First-principles data

Compound & Symmetry & Case & Theory & Remark & Result & experimental value \\
\hline
SrAlGaTe$_{4}$ & I222 & - & r²SCAN & - & density 4.892 g/cm³; mean distance to the nearest neighbour 2.762 Å; lattice constant a 6.725 Å; lattice constant b 8.348 Å; lattice constant c 8.401 Å; mean distance from Al to its 4 nearest neighbours 2.634 Å & - \\
Rb$_{2}$Li$_{2}$MgZnSe$_{4}$ & C222 & - & SCAN+rVV10 & - & volume 24.7 Å³ per atom & - \\
TaZnGaMg & I$\bar{4}$m2 & - & MACE-MPA-0 (machine-learned potential) & - & formation energy 0.07 eV per atom & - \\
PdSn & P2$_{1}$3 & - & HSE06 & - & volume 18.6 Å³ per atom & PdSn (Pnma): volume 18.74 Å³/atom (diffraction) \\
Li3Au3H4F2 & Cm & - & PBEsol & without LO-TO splitting & highest zone-center phonon 2152 cm⁻¹ & - \\
BeCd2Zn2S5 & Imm2 & - & r²SCAN & - & hole mass (harmonic mean over directions) 0.432 m_e & - \\
strontium trisulfide (SrS$_{3}$) & Aea2 & - & HSE06 & - & volume 25.5 Å³ per atom & - \\
1T-tantalum(IV) selenide & P$\bar{3}$m1 & - & vdW-DF-cx & without LO-TO splitting & highest zone-center phonon 266 cm⁻¹ & - \\
Cs$_{2}$ZnMgI$_{2}$Br$_{4}$ & I4/mmm & - & HSE06 & - & theoretical band gap 2.33 eV & - \\
Hg₆SeSTe₄ & C2 & - & r²SCAN & - & formation energy -0.19 eV per atom & - \\
InSbSSe2 & P3m1 & +4.5% shear strain between [11-20] and [1-100] & LDA & - & theoretical band gap 0.37 eV & - \\
Mo4AlSnC2 & P-6m2 & on the lattice of Nb4AlSnC2 & optB88-vdW & - & density of states within about 0.2 eV of the Fermi level 0.759 states/eV per atom & - \\
BaNi$_{2}$P$_{2}$ & I4/mmm & at 1.5 GPa & HSE06 & doubtful: it relaxed to a cell whose proportions differ from the given one's by over 8% & density of states within about 0.2 eV of the Fermi level 0.455 states/eV per atom & - \\
B19 VPt & Pmma & +1.6% uniaxial strain along [010] & MEAM (force field) & - & energy relative to the unstrained cell 7.714 meV/atom; uniaxial stress, positive in tension 11.97 GPa & - \\
Zr3GeO8 & P-43m & - & MACE-MPA-0 (machine-learned potential) & - & volume 11.2 Å³ per atom & Zr3GeO8 (I-42m): volume 10.91 Å³/atom (diffraction) \\
La$_{5}$YMo$_{2}$O$_{12}$ & P1 & - & WC & not the ground state & largest spin moment on one atom 2.346 μB & - \\
L12 Pt$_{3}$Pb & - & - & HSE06 & - & density of states within about 0.2 eV of the Fermi level 0.214 states/eV per atom; mean Fermi velocity 3.679 10⁵ m/s & - \\
TeS2 & R-3m & +3.6% uniaxial strain along [11-20], other dimensions held & PET-OMat-S+D3(BJ) (machine-learned potential) & - & energy relative to the unstrained cell 7.962 meV/atom; uniaxial stress, positive in tension 2.834 GPa & - \\
BaCuZn2 & R3m & - & PBEsol & - & bulk modulus 48 GPa & - \\
NiAs-type titanium(II) selenide & - & +2% biaxial strain in the (11-20) plane & PET-MAD-S 1.6 (machine-learned potential) & - & volume 17.7 Å³ per atom & unstrained TiSe (P63/mmc): volume 17.06 Å³/atom (diffraction) \\
LaAgCuIn$_{3}$ & P$\bar{6}$m2 & - & PBEsol & - & resistivity times mean free path, ρλ (in the basal plane) 16.64 10⁻¹⁶ Ω m²; resistivity times mean free path, ρλ (along c) 19.75 10⁻¹⁶ Ω m²; Poisson's ratio (Hill average) 0.298; longitudinal speed of sound in a polycrystal 3.900 km/s; transverse speed of sound in a polycrystal 2.092 km/s; elastic Debye temperature 248.3 K & - \\
NaAcSbH & P$\bar{6}$m2 & - & DSH+SOC & - & theoretical smallest direct gap 1.248 eV & - \\
BaMg$_{2}$O$_{3}$ & Immm & - & DD-r²SCANH & - & theoretical band gap 5.87 eV & - \\
D019 Ti3Ga & P63/mmc & - & LDA & - & volume 15.2 Å³ per atom & volume 16.54 Å³/atom (diffraction) \\
Cu3SbTe4 & P-43m & - & r²SCAN & - & density of states within about 0.4 eV of the Fermi level 0.414 states/eV per atom; highest zone-centre vibration of the computed cell 174.1 cm⁻¹ & - \\
Mn$_{2}$CoAl & F$\bar{4}$3m & -1.5% biaxial strain in the (110) plane & PET-OMat-S+D3(BJ) (machine-learned potential) & - & lowest optical phonon at the zone centre (negative if imaginary) 245.5 cm⁻¹ & - \\
thallium bismuth disulfide (TlBiS$_{2}$) & R$\bar{3}$m & at 2 GPa & r²SCAN & - & lattice constant a 4.073 Å; lattice constant c 21.90 Å; density 7.560 g/cm³; mean distance to the nearest neighbour 2.905 Å; shortest distance from Tl to its first shell of neighbours 3.142 Å; longest distance from Tl to its first shell of neighbours 3.142 Å & TlBiS2 (R-3m) at ambient pressure: a = 4.104, c = 21.93 Å (X-ray diffraction) \\
MgAl$_{4}$ & I4/m & - & PBEsol & without LO-TO splitting & highest zone-center phonon 295 cm⁻¹ & - \\
Zr$_{3}$V$_{3}$C$_{5}$N & P4/mmm & on the lattice of Ti3V3C5N & r²SCAN & - & density of states within about 0.4 eV of the Fermi level 0.423 states/eV per atom & - \\
lithium rubidium sulphate (RbLiSO$_{4}$) & F$\bar{4}$3m & on the lattice of CsLiSO4 & HSE06 & - & mean distance to the nearest neighbour 1.790 Å; mean distance from the Rb site to its 16 nearest neighbours 3.308 Å & - \\
TaW$_{5}$ & Cmmm & - & PBEsol & - & bulk modulus 305 GPa & - \\
B2 MnZn & - & - & PBEsol & without LO-TO splitting & highest zone-center phonon 252 cm⁻¹ & - \\